Calculated properties

In the lab, Bi2O2(TeO3) (Aem2) shows a band gap of 3.21 eV. Within hybrid DFT (HSE06), smirnite (Bi₂O₂(TeO₃)) is found to have a calculated least direct gap of 3.14 eV and a calculated band gap with spin-orbit coupling of 3.07 eV. As measured, TiCl2 (P-3m1) has a density of 3.15 g/cm³ (CdI2 type, high-temperature modification, powder, X-ray density). Within HSE06+D3, CdI2-type TiCl2 in P-3m1 is found to have a calculated least direct gap of 2.66 eV and a density of 3.05 g/cm³. Experimentally, Nb2O5 (orthorhombic, Pbam) has a band gap of 3.5 eV. B-niobium(V) oxide was studied in hybrid DFT (HSE06), where its calculated least direct gap equals 4.22 eV. Within hybrid DFT (HSE06), Ba4Zn4Sn19 in I-43m is found to have a calculated least direct gap of 0.44 eV.